We ran HSE06 on K2Li2ZrSe4 (C222) and found that its calculated band gap is 3.22 eV.
We ran at 0 K, r²SCAN on RbTaO3 (R3m, No. 160) and found that its largest linear electro-optic coefficient at constant strain is 46.80 pm/V, its maximum clamped electro-optic figure of merit n³r is 485.4 pm/V and its maximum clamped EO figure of merit n³r/εr (εr in the field direction) is 10.79 pm/V.
When MgGaCl3 (R3c, No. 161) is calculated with r²SCAN+rVV10, the mean atomic volume is 23.3 Å^3/atom.
When NaAlSeS (Ima2, No. 46) (element: Na) is calculated with PBEsol, harmonic, the DFT-PBEsol per-axis ⟨u²⟩^(1/2) of Na at T = 298 K is 0.204 Å.
We ran PBE on ordered Ba0.5Sr0.5Cd (Fm-3m, No. 225) and found that its ρ_calc is 5.15 g cm⁻³, its energy above the convex hull of competing phases is 3 meV per atom, its cohesive energy Ec is 1.58 eV atom⁻¹ and its total density of states (TDOS) at EF is 0.74 per eV per atom.
When Cs2PtI6 (I4mm) is calculated with r²SCAN+rVV10, the mean atomic volume is 40.5 Å^3/atom. In experiments on Cs2PtI6 (Fm-3m), the volume is 40.73 Å³/atom (diffraction).
We ran r2SCAN on NaSb(CO3)2 (R-3) and found that its high-frequency dielectric constant ε∞ (r2SCAN) is 3.57.
We ran r2SCAN on PbBr2 (Pnnm) and found that its formation energy per atom is -1.05 eV atom⁻¹. Experiment gives PbBr2 (Pnma) a formation enthalpy of -277.4 kJ/mol (298 K).
When ScZrTi2Ni2 (Pmc21, No. 26) is calculated with r2SCAN, the mean atomic volume is 16.8 Å^3/atom.
When Si2B3O4N3 (P1, No. 1) is calculated with r2SCAN, the mean atomic volume is 11.3 Å^3/atom.
When SrTaN2 (P4/nmm, No. 129) is calculated with r2SCAN, the net magnetic moment μ is 0.00 μB per atom.
We ran HSE06 on Bi2O2Se (I4/mmm) and found that its mean atomic volume is 18.4 Å^3/atom. Experimentally, Bi2O2Se (I4/mmm) has a volume of 18.49 Å³/atom (diffraction).
We ran r²SCAN+rVV10 on NaSnAs (P63mc, No. 186) and found that its highest hole effective mass in any crystal direction is 2.62 mₑ, its energy separation to the next band at the valence band maximum is 1.16 eV, its minimum interband spacing to the next-higher band over near-edge electron states is 0.88 eV, its smallest separation ΔE_min to the next band for near-edge hole states is 0.23 eV and its p-type Fermi surface complexity factor Nv*K* is 19.8.
We ran HSE06 on ordered Ga0.25Al0.75N (P-3m1, No. 164) and found that its net magnetic moment μ is 0.00 μB per atom.
We ran r2SCAN on CaPt2O6 (P-31m, No. 162) and found that its formation energy per atom is -1.14 eV atom⁻¹.
When Sc2NS (P63/mmc, No. 194) is calculated with r2SCAN, the minimum over directions of the r2SCAN phonon-limited resistivity ρ at 300 K is 19.27 μΩ-cm, the r2SCAN electrical resistivity anisotropy ratio (max/min) is 8.29, the electron-phonon resistivity at 77 K in the Ziman approximation is 1.38 μΩ-cm, the temperature coefficient of resistivity (TCR) due to electron-phonon scattering at 300 K, calculated with r2SCAN is 0.45 % per K, the Drude momentum relaxation time at T = 300 K calculated with r²SCAN is 12.1 fs and the ħω_p (r²SCAN) is 3.85 eV.